{"compound": "Ba4N2HI", "space_group": "R-3m", "system": "+2.25% uniaxial strain along [0001], other dimensions held", "method": "r²SCANh", "calculated electronic band gap [eV]": 2.03}
{"compound": "BeO", "space_group": "P42/mnm", "system": "+4.5% uniaxial strain along [100]", "method": "HSE", "calculated electronic band gap [eV]": 8.94, "observed": "unstrained BeO (wurtzite, P63mc): band gap 10.6 eV"}
{"compound": "zinc-blende aluminium arsenide", "space_group": "F-43m, #216", "system": "+1.5% biaxial strain in the (110) plane, other dimensions held", "method": "evGW0@r²SCAN", "calculated electronic band gap [eV]": 2.21, "observed": "unstrained AlAs (zincblende, F-43m): band gap 2.15 eV (300 K, indirect, excitonic gap, photoluminescence)"}
{"compound": "tetragonal AlInLi2Te4", "space_group": "I-4, #82", "method": "HSE12", "calculated electronic band gap [eV]": 2.88}
{"compound": "tetragonal AlInP2", "space_group": "I-42d, #122", "method": "HSE", "calculated electronic band gap [eV]": 2.35, "observed": "Al0.5In0.5P (alloy, F-43m): smallest direct gap 2.61 eV (film, 6e+17 carriers per cm³, p-type cladding layer in laser structure, photoreflectance)"}
{"compound": "KZnP", "space_group": "P63/mmc", "method": "SCAN", "calculated electronic band gap [eV]": 1.36}
{"compound": "tetragonal LaPd2Sr", "space_group": "P4/mmm, #123", "method": "r²SCAN+SOC", "calculated electronic band gap [eV]": 0.00}
{"compound": "MgCu2GeTe4", "space_group": "I-42m", "system": "+3% biaxial strain in the (001) plane", "method": "HSE", "calculated electronic band gap [eV]": 0.84}
{"compound": "rock-salt rubidium hydride", "method": "HSE", "calculated electronic band gap [eV]": 3.86, "observed": "optical gap 4.91 eV (at an unstated temperature, by optical transmission)"}
{"compound": "orthorhombic Al3Ga3Y2", "space_group": "Pmmm, #47", "method": "MS-PBEl", "calculated electronic band gap [eV]": 0.00}
{"compound": "orthorhombic Cs2K3NaRb2S4", "space_group": "Fmm2, #42", "method": "AM05", "calculated electronic band gap [eV]": 2.24}
{"compound": "trigonal AlAuGa4Sb6", "space_group": "P3m1, #156", "method": "HISS+SOC", "calculated electronic band gap [eV]": 0.00}
{"compound": "monoclinic Pd5Sn", "space_group": "C2/m, #12", "system": "+1.5% biaxial strain in the (010) plane", "method": "HSE12s", "calculated electronic band gap [eV]": 0.00}
{"compound": "trigonal CaCl6CsLa", "space_group": "P312, #149", "system": "on the lattice of CsCaLaBr6", "method": "HSE", "calculated electronic band gap [eV]": 6.62}
{"compound": "rhombohedral MgSe2", "space_group": "R-3m, #166", "system": "+3.6% biaxial strain in the (0001) plane, other dimensions held", "method": "HSE", "calculated electronic band gap [eV]": 0.85}
{"compound": "Bi2S2BrI", "space_group": "Pmm2", "method": "DSH+SOC", "calculated electronic band gap [eV]": 1.36}
{"compound": "tetragonal GeMgS4Zn", "space_group": "I-4, #82", "system": "-1.2% uniaxial strain along [110]", "method": "mBEEF", "calculated electronic band gap [eV]": 3.06}
{"compound": "tetragonal AlCu6Ir", "space_group": "P4/mmm, #123", "method": "r²SCAN", "calculated electronic band gap [eV]": 0.00}
{"compound": "hexagonal Fe3Sn", "system": "+1.8% shear strain between [11-20] and [0001]", "method": "HSE", "calculated electronic band gap [eV]": 0.00}
{"compound": "wurtzite aluminum monophosphide", "space_group": "P63mc, #186", "system": "at 0.5 GPa", "method": "r²SCAN", "calculated electronic band gap [eV]": 2.30, "observed": "AlP (F-43m) at ambient pressure: band gap 2.45 eV (300 K, indirect absorption edge)"}
{"compound": "tetragonal Mo5W2Zr", "space_group": "I4/mmm, #139", "system": "on the lattice of TaW2Mo5", "method": "mBEEF", "calculated electronic band gap [eV]": 0.00}
{"compound": "rhombohedral Cd5MgS6", "space_group": "R3, #146", "method": "GGA-PBEsol", "calculated electronic band gap [eV]": 1.42}
{"compound": "hexagonal Hf2OSi", "space_group": "P63/mmc, #194", "system": "+0.5% biaxial strain in the (0001) plane", "method": "r²SCAN", "calculated electronic band gap [eV]": 0.00}
{"compound": "tetragonal CdGa2ZnZr8", "space_group": "P422, #89", "method": "HSE", "calculated electronic band gap [eV]": 0.00}
{"compound": "monoclinic CdCu2S2Se2Sn", "space_group": "C2, #5", "system": "-0.75% biaxial strain in the (001) plane", "method": "HSE", "calculated electronic band gap [eV]": 0.95}
{"compound": "monoclinic Au2Cu", "space_group": "C2/m, #12", "system": "on the lattice of PdAu2", "method": "GGA-PBEsol", "calculated electronic band gap [eV]": 0.00}
{"compound": "rhombohedral CaIn2O6Sn", "space_group": "R3, #146", "method": "BLYP", "calculated electronic band gap [eV]": 1.88}
{"compound": "rhombohedral MnSiO3 (manganese(II) metasilicate)", "space_group": "R-3, #148", "system": "+0.8% biaxial strain in the (0001) plane", "method": "GGA-PBEsol", "calculated electronic band gap [eV]": 2.23}
{"compound": "rhombohedral Na2O6TeTi", "space_group": "R-3, #148", "method": "TPSS", "calculated electronic band gap [eV]": 2.28}
{"compound": "rhombohedral Al4PSb3", "space_group": "R3m, #160", "method": "r²SCAN", "calculated electronic band gap [eV]": 0.71}
{"compound": "cubic CdO (cadmium monoxide)", "space_group": "F-43m, #216", "system": "at 6 GPa", "method": "TPSSh", "calculated electronic band gap [eV]": 0.46, "observed": "CdO (phase not stated) at ambient pressure: band gap 0.84 eV (low-temperature data where available)"}
{"compound": "monoclinic Br2CdClRb", "space_group": "P21/m, #11", "method": "LDA", "calculated electronic band gap [eV]": 2.72}